Lattice constant a: theory against experiment

nordenskiöldine (CaB2SnO6). Calculations give 4.868 Å with r²SCAN, 4.919 Å with GGA-PBE and 4.877 Å with GGA-PBEsol. In the lab it is 4.862 Å (nordenskiöldine, dolomite type, X-ray powder diffraction), 4.86 Å and 4.853 Å (nordenskiöldine).

Mn4C (Pm-3m). Calculations give 3.937 Å with r²SCAN. Experiment gives 3.873 Å (X-ray powder diffraction).

CsCl-type LiHg (Pm-3m). Calculations give 3.261 Å with GGA-PBEsol, 3.334 Å with GGA-PBE and 3.29 Å with r²SCAN. In the lab it is 3.3 Å (cP2), 3.287 Å (diffraction), 3.294 Å (CsCl type (B2)) and 3.286 Å (B2).

Li6CoO4 (P42/nmc). Calculations give 6.549 Å with GGA-PBE and 6.496 Å with HSE. Measurements give 6.536 Å and 6.539 Å (powder X-ray diffraction).

AlB2-type MnB2. Calculations give 2.985 Å with GGA-PBEsol, 3.005 Å with r²SCAN and 2.959 Å with DFT-LDA. Measurements give 3.009 Å (hexagonal), 3.007 Å (diffraction) and 3.006 Å (powder X-ray diffraction).

fcc Fe (Fm-3m). Calculations give 3.647 Å with r²SCAN and 3.481 Å with GGA-PBE. In the lab it is 3.647 Å (γ (fcc), phase stable 912-1394 C), 3.656 Å (γ, fcc, high-temperature phase, above 908 C) and 3.65 Å (fcc, phase stable above 912 C).

Li3Sb (P63/mmc). Calculations give 4.565 Å with DFT-LDA. Measurements give 4.71 Å (DO18), 4.708 Å (D0_18) and 4.7 Å (Na3As type).

cubic perovskite PbMoO3 (Pm-3m). Calculations give 3.975 Å with GGA-PBEsol, 3.995 Å with r²SCAN and 4.017 Å with GGA-PBE. Experiment gives 3.999 Å (neutron powder diffraction at room temperature).

Mo3Fe3C (Fd-3m). Calculations give 11.03 Å with GGA-PBE. Measurements give 11.099 Å (synchrotron powder X-ray diffraction).

CuFeSb (P4/nmm). Calculations give 3.849 Å with GGA-PBEsol and 3.873 Å with r²SCAN. In the lab it is 3.912 Å (polycrystal, 300 K, structure refinement).

Y2FeAl4Ge2 (I4/mmm). Calculations give 4.122 Å with r²SCAN and 4.087 Å with GGA-PBEsol. In the lab it is 4.138 Å (polycrystal, powder XRD).

Mg3Cd (P63/mmc). Calculations give 6.302 Å with GGA-PBE, 6.18 Å with DFT-LDA and 6.246 Å with r²SCAN. Measurements give 6.27 Å (Ni3Sn type) and 6.31 Å (D0_19).